Calculated properties

When Ca substituting for Sc (site 2 of 3) in ScYN2 [P3m1] (1 in 9) is calculated with DFT-r2SCAN (remark: doubtful: it includes the strain energy of another functional's geometry), the substitution energy is 3.18 eV. When Tl6TaNbSe8 [P-43m] is calculated with DFT-PBEsol, the formation energy from the elements is -0.51 eV/atom. When the (101) facet of tetragonal Ta2Co [I4/mcm, tetragonal] (3.9 Å thick layer) is calculated with EAM (force field), the specific surface energy is 2.29 J m⁻². When a sheet of α-SnSe [Pnma] (4 layers) is calculated with DFT (LDA), the ionisation energy is 4.62 eV. As measured, SnSe (orthorhombic (GeS-type, Pnma)) has an ionisation energy of 4.92 eV ((100) face, XPS secondary cut-off). When the (111) facet of fluorite-type strontium difluoride (6.7 Å thick layer) is calculated with PBE+D4 (remark: doubtful: it includes the strain energy of another functional's geometry), the specific surface energy is 0.41 J m⁻². Experimentally, the (111) surface of SrF2 (Fm-3m) has a surface energy of 0.42 J/m² (single crystal, (111) face, cleavage). When the (001) facet of tetragonal Ti2Ag [I4/mmm, tetragonal] (6.0 Å thick layer) is calculated with PET-OMat-S (machine-learned potential), the specific surface energy is 2.51 J m⁻². When the (101) facet of tetragonal FeO (iron monoxide) [P42/mmc, tetragonal] (7.3 Å thick layer) is calculated with revPBE (remark: not the ground state), the vacuum work function is 3.92 eV. In experiments on FeO (NaCl type, Fm-3m), the work function is 3.85 eV. We ran PET-OMat-S+D3(BJ) (machine-learned potential) on the neutral Ga self-interstitial in monoclinic ordered In0.8Ga0.2P [Cm, monoclinic] (30-atom supercell, elemental reference states) and found that its defect formation energy is 1.99 eV. When the (11-20) facet of rhombohedral Mg2CdZnS4 [R-3m, rhombohedral] (5.5 Å thick layer) is calculated with LAK (remark: doubtful: it includes the strain energy of another functional's geometry), the specific surface energy is 0.91 J m⁻². When monoclinic YGaAl2N4 [C2/m, monoclinic] is calculated with DFT-r2SCAN, the formation energy from the elements is -1.14 eV/atom. When rhombohedral Be2Zn3S4Se [R3m, rhombohedral] is calculated with HSEsol, the calculated largest gap near E_F is 3.152 eV and the calculated energy of the lowest unoccupied state relative to the highest occupied state is 3.152 eV. We ran MACE-MPA-0 (machine-learned potential) on AuCu I and found that its cell volume per atom is 15.1 Å³/atom. Experiment gives AuCu (P4/mmm) a volume of 14.39 Å³/atom (diffraction). When rhombohedral BaSr4Al9 [R-3m, rhombohedral] is calculated with PBE+D3 (remark: doubtful: it includes the strain energy of another functional's geometry), the formation energy from the elements is -0.29 eV/atom. We ran DFT-PBE on the (110) surface of RhPd [P4/mmm] (11.5 Å film) (remark: doubtful: it includes the strain energy of another functional's geometry) and found that its specific surface energy is 2.01 J m⁻². We ran PET-OMat-S (machine-learned potential) on cubic CaAg3 [Pm-3m, cubic] and found that its cell volume per atom is 21.4 Å³/atom. When CuAu-ordered GaSb0.5As0.5 is calculated with PET-OMat-S (machine-learned potential), the cell volume per atom is 26.9 Å³/atom. We ran DFT-r2SCAN on the (100) facet of monoclinic ordered W0.5Mo0.5 [C2/m, monoclinic] (13.3 Å thick layer) and found that its near-Fermi-level density of states (DOS, window half-width ≈ 0.2 eV) is 0.607 states/eV per atom. When a neutral Ge vacancy (4-fold site) in γ-Ge3N4 [Fd-3m] (28-atom cell) is calculated with DFT-PBEsol, the avg. 1NN radial relaxation around the defect (+ outward, − inward) is 0.276 Å and the greatest distance moved by any host atom is 0.286 Å. When a sheet of TiSn2S4Se2 [Cm] (1 layer) is calculated with PBE+D3(BJ) (remark: doubtful), the electron affinity χ is 5.73 eV. We ran MACE-MPA-0 (machine-learned potential) on In on the Zn site in tetragonal BaZnSbF [P4/nmm, tetragonal] (1-in-8 replacement) and found that its substitution energy is -0.08 eV. When the (100) surface of Ge2Si [Imma] (5.9 Å film, hydrogen-capped) is calculated with DFT-r2SCAN, the centre-to-centre vertical distance between the film's highest and lowest atoms other than hydrogen is 3.920 Å and the smallest separation between two non-hydrogen atoms is 2.343 Å. We ran DFT-PBEsol on the (111) facet of cubic Nb3Sn (niobium stannide) [Pm-3m, cubic] (7.2 Å thick layer) (remark: doubtful: the k-mesh, or the interpolation on it, may be too coarse) and found that its near-Fermi-level density of states (DOS, window half-width ≈ 0.2 eV) is 1.300 states/eV per atom. When CoNiAsI [P3m1] is calculated with rev-vdW-DF2, the calculated band gap is 0.00 eV. We ran DFT (LDA) on monoclinic ordered GeS0.5Te0.5 [Pm, monoclinic] and found that its calculated energy of the lowest unoccupied state relative to the highest occupied state is 0.000 eV.